First-principles data

Q: What does HSE06 give for tetragonal Ag2CdI4 (I-42m) (+2.4% biaxial strain in the (100) plane, other dimensions held) (remark: without LO-TO splitting)?
A: The highest optical phonon frequency at Γ is 134 cm-1.

Q: What does PBEsol give for tetragonal Lu8Si5C (I-4)?
A: The DOS within ~0.4 eV of E_F is 0.384 states/eV per atom.

Task: estimate the HSE06 result for monoclinic Au2HgSiSSe3 (Cm) (on the lattice of Ag2HgSiSSe3) (remark: without LO-TO splitting).
Answer: highest optical phonon frequency at Γ 484 cm-1

Q: What does r2SCAN+D3(BJ)-ATM give for tetragonal CsK4CuO2Se (P4/mmm) (-0.75% uniaxial strain along [001])?
A: The E(ε) − E(0) is 0.301 meV atom⁻¹ and the uniaxial tensile stress (negative in compression) is -0.454 GPa.

Task: estimate the rVV10 result for rhombohedral CaScSe2 (R-3m) (on the lattice of CaYSe2).
Answer: DOS within ~0.2 eV of E_F 0.622 states/eV per atom and mean Fermi speed 3.687 10⁵ m/s

Q: What does HSE06 give for rhombohedral Al4N3As (R-3m)?
A: The calculated bandgap is 0.00 eV.

Task: estimate the HSE06 result for Ta4Cr3 (P6/mmm) (+2.4% uniaxial strain along [0001]) (remark: without LO-TO splitting).
Answer: highest optical phonon frequency at Γ 317 cm-1

Q: What does PBEsol give for CsCl-type MgO?
A: The volume per atom is 9.1 Å³ per atom.
As measured, MgO (Fm-3m) has a volume of 9.33 Å³/atom (298 K, diffraction).

Task: estimate the PBEsol result for orthorhombic SrLaNaSSe2 (Cmcm).
Answer: bulk modulus B_0 42 GPa

Task: estimate the r2SCAN+rVV10 result for rhombohedral NaScPb2O6 (R3).
Answer: calculated bandgap 1.35 eV

Q: What does r2SCAN+SOC give for Cu3Au-type MnNi3?
A: The DOS within ~0.2 eV of E_F is 0.505 states/eV per atom, the largest single-site spin moment (m_max) is 3.623 Bohr magnetons and the largest absolute orbital contribution to an atom's magnetic moment is 0.032 Bohr magnetons.
In experiments on MnNi3 (Pm-3m), the ordered moment is 3.2 μB (for Mn, ordered alloy).

Q: What does LDA give for Pb4SnS3Se2 (Imm2) (-2% biaxial strain in the (100) plane)?
A: The E(ε) − E(0) is 7.942 meV atom⁻¹ and the avg. in-plane stress (+ = tension) is -2.505 GPa.